According to r2SCAN+rVV10, MnGa4 in Im-3m, #229 has a P-wave velocity of 5.34 km s⁻¹, a vT of 3.27 km s⁻¹ and a TD of 417 K. When MnGa4 (Im-3m) is measured, the Debye temperature is 389 K (cubic PtHg4 type, calorimetric, relaxation calorimetry).
According to revPBE+D3, KSb5S8 in Pc has a formation energy per atom of -0.48 eV per atom.
According to DFT (r2SCAN), NiAs-type AuSn has a formation energy per atom of -0.13 eV per atom. Experimentally, it has a formation enthalpy of -30.8 kJ/mol, or -0.1596 eV/atom (solution calorimetry).
At the optB88-vdW level, B20 CoSi in P2_13, #198 shows a formation energy per atom of -0.48 eV per atom. When CoSi (P213) is measured, the formation enthalpy is -100 kJ/mol (298 K).
At the PBE0 level, Zn2Mo3O8 in P63mc shows a calculated smallest direct gap of 3.76 eV. In the lab, it shows a smallest direct gap of 1.9 eV (single crystal, photoelectrochemical photocurrent spectrum).
According to BLYP, KEuGeS4 in P21 has a m_spin(Eu) of 6.41 μ_B.
According to RPA, tetragonal CsPb2Br5 in I4/mcm (on the r2SCAN+rVV10 structure) (remark: Reuss's bound; only a stand-in for this quantity) has a bulk modulus K of 17 GPa. Experiment gives it a bulk modulus of 11.5 GPa (tetragonal layered, high-pressure diffraction).
According to BLYP, α-Li2IrO3 in C2/m has a polycrystalline shear modulus G of 45.7 GPa, a Young's modulus (isotropic average) of 120 GPa, an effective isotropic Poisson ratio of 0.314, a second-order elastic constant C11 of 207 GPa, a second-order elastic constant C12 of 79.7 GPa and a second-order elastic constant C13 of 66.0 GPa.
According to r2SCAN with independent particles and G0W0's gap, at long wavelengths, α-BiB3O6 in C2, #5 (single point on the r2SCAN geometry) has a real part of the refractive index of 1.75 and a linear birefringence of 0.104. Measurements on BiB3O6 (C2) find a refractive index of 1.8111 (at 589 nm, middle principal value).
According to BEEF-vdW, C15 CeAl2 has a net magnetization of 0.38 Bohr magnetons per atom.
At the rVV10 level, Cu3Mg(OH)6Cl2 in P-3m1 shows an a of 6.313 Å and a c lattice constant of 5.757 Å. In experiments on it, a = 6.273, c = 5.747 Å (293 K, diffraction).
According to vdW-DF-cx, Bi12GeO20 in I23 has a formation energy per atom of -1.35 eV per atom.
According to r2SCAN+D3, rhombohedral KIO3 has a static dielectric constant ε0 of 9.3. Experimentally, KIO3 (P1) has a static permittivity of 16.85 (298 K, at 2 MHz).
According to HSEsol, YNiC2 in Amm2, #38 has an a of 3.552 Å, a b-axis lattice constant of 4.445 Å and a c lattice constant of 5.942 Å. Experiment gives YNiC2 (Amm2) a = 3.572, b = 4.507, c = 6.032 Å (single crystal, 320 K, single-crystal X-ray diffraction, on the paper's own axes).
According to MS2, Pb5S2I6 in C2/m has an a of 14.564 Å, a b-axis lattice constant of 4.435 Å, a c lattice constant of 14.819 Å and a β angle of 98.34 deg. Experiment gives it a = 14.338, b = 4.437, c = 14.552 Å (single crystal, single-crystal X-ray diffraction, on the paper's own axes).
At the B3LYP level, Mn3Al2Si3O12 in Ia-3d shows an a of 11.699 Å. Experiment gives Mn3Al2Si3O12 (Ia-3d) a = 11.62 Å (291.9 K, X-ray powder diffraction at 18.7 °C).
According to optB88-vdW, PbSiO3 in P2/c, #13 has a formation energy per atom of -2.34 eV per atom. In the lab, PbSiO3 (P2/c) shows a formation enthalpy of -273.83 kcal/mol, or -2.3749 eV/atom (alamosite).
At the r2SCAN+rVV10 level, sinoite (Si2ON2) shows a calculated smallest direct gap of 5.58 eV.
According to vdW-DF3-opt2, Ce3Pd3Bi4 in I-43d has a cell volume per atom of 24.8 A^3/atom.
According to hybrid DFT (HSE06), Rb2CuVS4 in Fddd, #70 (structure relaxed with r2SCAN+rVV10) has a calculated smallest direct gap of 2.59 eV.
At the vdW-DF3-opt2 level, B2 NiAl in Pm-3m shows a formation energy per atom of -0.67 eV per atom. When it is measured, the formation enthalpy is -118.5 kJ/mol (298 K).
At the DD-RSH-CAM with spin-orbit coupling level, K2CuGa3Se6 in C2/c, #15 (structure relaxed with r2SCAN+rVV10) shows a calculated E_gap of 3.14 eV.
At the DFT-LDA level, rhombohedral perovskite LaAlO3 shows a cell volume per atom of 10.5 A^3/atom. Measurements on it find a volume of 11.05 Å³/atom (diffraction).
According to r2SCAN+rVV10, BaMnO3 in P63mc (remark: the highest of several in any direction; with HSE06's ε∞) has a longitudinal-optical (LO) phonon frequency at the Brillouin zone center of 701 cm^-1.